When rhombohedral La1 Lu1 O6 Si1 Zn1 (space group R3) is calculated with optB86b-vdW, the volume per atom is 11.0 Å³ per atom.
We ran PET-OMat-S (machine-learned potential) on chalcopyrite copper indium diselenide (space group I-42d) and found that its volume per atom is 25.4 Å³ per atom. When it is measured, the volume is 24.26 Å³/atom (diffraction).
When cubic Fe5 Ti1 (space group F-43m) (5 GPa) is calculated with CHGNet 0.3.0 (machine-learned potential), the volume per atom is 11.7 Å³ per atom.
We ran DFT (PBEsol) on tetragonal Ir1 Ti2 (space group I4/mmm) and found that its volume per atom is 14.9 Å³ per atom.
When tetragonal iron palladium (space group I41/amd) (biaxially strained by -0.5% in the (001) plane) is calculated with DFT-LDA, the volume per atom is 12.7 Å³ per atom.
When rhombohedral Hf1 O6 Sn2 (space group R-3) (2 GPa) is calculated with rVV10, the volume per atom is 13.3 Å³ per atom.
When rhombohedral Au4 Pd1 Y1 (space group R3m) is calculated with r2SCAN meta-GGA, the volume per atom is 18.9 Å³ per atom.
When orthorhombic Al1 Ga1 Po4 Sr1 (space group I222) is calculated with DFT (PBEsol), the volume per atom is 34.2 Å³ per atom.
We ran r2SCAN meta-GGA on hexagonal Ca1 K1 P1 (space group P-62m) and found that its volume per atom is 28.0 Å³ per atom.
We ran r2SCAN meta-GGA on cubic N2 Si1 (space group Pa-3) and found that its volume per atom is 7.3 Å³ per atom.
We ran DFT (PBEsol) on monoclinic ordered ZrSi0.75Ge0.25 (space group Pm) and found that its volume per atom is 17.5 Å³ per atom.
We ran WC on Mg3CdTe4 (space group P-43m) (-1.5% uniaxial strain along [111]) and found that its volume per atom is 33.9 Å³ per atom.